DFT results

We ran mBEEF on CaMnF₆ (#148) and found that its maximum spin magnetic moment on a single atom is 2.762 μB. We ran OFR2 on orthorhombic platinum silicide (#62) and found that its volume is 15 Å³ per atom. Experimentally, it has a volume of 14.79 Å³/atom (diffraction). When a neutral Te-on-Se antisite (next to 3 Zr) in ZrTiSe2Te2 (P3m1) (24-atom cell) is calculated with r2SCAN+D3(BJ), the density of electronic states g(E) within roughly 0.4 eV on either side of the Fermi level is 0.357 states/eV per atom. We ran DFT (r2SCAN) on Fe₂Pt₅Ni₃ (#123) and found that its volume is 13 Å³ per atom.